First-principles data

crystal & symmetry & system & theory & remark & result & measured \\
\hline
rock salt yttrium antimonide & Fm$\bar{3}$m & - & rev-vdW-DF2 & - & volume 29.8 Å³/atom & volume = 29.28 Å³/atom (diffraction) \\
Ga2InN3 & P-3m1 & - & HSEsol & - & calculated smallest direct gap 2.520 eV & - \\
WAl3 & I4/mmm & - & PET-OMAD-S (machine-learned potential) & - & formation energy -0.12 eV/atom & - \\
MoSTe & P6$_{3}$mc & - & r2SCAN+D3(BJ) & - & density 6.693 g/cm³; mean distance to the nearest neighbour 2.519 Å; lattice constant a 3.346 Å; lattice constant c 13.08 Å; mean distance from the Mo site to its 6 nearest neighbours 2.566 Å & - \\
InN$_{6}$Sc$_{5}$ & Cm & - & r2SCAN & - & electron effective mass 0.56 m_e & - \\
MoTi & Pm$\bar{3}$m & - & EAM (force field) & - & bulk modulus 178 GPa & - \\
B2 ScPt & Pm-3m & - & r2SCAN & - & density of states within about 0.2 eV of the Fermi level 0.550 states/eV per atom; mean Fermi velocity 7.710 10⁵ m/s; shear modulus (Hill average) 44.76 GPa; Young's modulus (Hill average) 122.3 GPa; elastic constant C11 195.7 GPa; elastic constant C12 130.4 GPa & - \\
GeSi$_{4}$Sn$_{3}$ & R3m & - & r2SCAN & - & calculated band gap 0.00 eV & - \\
Pb$_{2}$S$_{3}$SeZn$_{2}$ & P3m1 & - & MACE-MPA-0 (machine-learned potential) & without LO-TO splitting & highest zone-center phonon 295 cm-1 & - \\
silicon pyrophosphate & P6$_{3}$/m & +2% biaxial strain in the (0001) plane & mBJ & - & calculated band gap 7.76 eV & - \\
In$_{5}$P$_{4}$Sb & R3m & -3% biaxial strain in the (0001) plane & GFN1-xTB (tight binding) & - & energy relative to the unstrained cell 16.26 meV/atom; mean in-plane stress, positive in tension -3.176 GPa & - \\
4H hexagonal silver & - & - & r2SCAN & - & elastic Debye temperature 218.3 K & Ag (856-layer polytype, Fm-3m): Debye temperature = 215 K (calorimetric, from temperature where cv = 2.856R) \\
NbTiO4 & P4/mmm & - & SCAN & - & magnetic moment 0.17 μB/atom & - \\
chalcopyrite CuInSe2 & I-42d & at 1 GPa & PBEsol & - & lattice constant a 5.738 Å; lattice constant c 11.55 Å; density 5.873 g/cm³; mean distance to the nearest neighbour 2.439 Å; shortest distance from Cu to its first shell of neighbours 2.383 Å; longest distance from Cu to its first shell of neighbours 2.383 Å & CuInSe2 (I-42d) at ambient pressure: a = 5.773, c = 11.55 Å; CuInSe2 (chalcopyrite, I-42d) at ambient pressure: density = 5.77 g/cm³ \\
Al$_{3}$NSb$_{2}$ & P3m1 & -3.6% biaxial strain in the (0001) plane & PBE & - & calculated band gap 0.00 eV & - \\
GeSi$_{7}$ & P$\bar{4}$3m & - & MACE-MPA-0 (machine-learned potential) & - & volume 20.8 Å³/atom & - \\
Cu & Fm-3m & - & LAK & - & density of states within about 0.2 eV of the Fermi level 0.290 states/eV per atom; mean Fermi velocity 11.45 10⁵ m/s; Drude plasma energy (mean over directions) 9.095 eV; resistivity times mean free path, ρλ (mean over directions) 6.854 10⁻¹⁶ Ω m² & plasma energy = 9 eV (approximate, Drude plasma energy) \\
AgGaO$_{4}$V & Imma & - & PBE+U & - & volume 12.1 Å³/atom & - \\
SiTaZr & Ima2 & - & PBEsol & - & volume 17.2 Å³/atom & - \\
CuPt-ordered AlAs$_{2}$Ga & - & at 2 GPa & PBEsol & - & volume 22.2 Å³/atom & - \\
PtS$_{8}$Zr$_{3}$ & R$\bar{3}$m & -3% biaxial strain in the (11-20) plane & r2SCAN & - & hole mass (harmonic mean over directions) 0.555 m_e & - \\
Pb$_{3}$Si$_{3}$V$_{10}$ & P$\bar{6}$2m & - & SevenNet-0 (machine-learned potential) & - & volume 15.7 Å³/atom & - \\
Sn2ZnS2Se & Imm2 & - & vdW-DF-cx & - & formation energy -0.40 eV/atom & - \\
F$_{6}$MgPb & P4/mmm & at 3 GPa & r2SCAN & - & lattice constant a 4.121 Å; lattice constant c 7.984 Å; density 4.231 g/cm³; mean distance to the nearest neighbour 2.025 Å; shortest distance from Pb to its first shell of neighbours 2.009 Å; longest distance from Pb to its first shell of neighbours 2.061 Å & - \\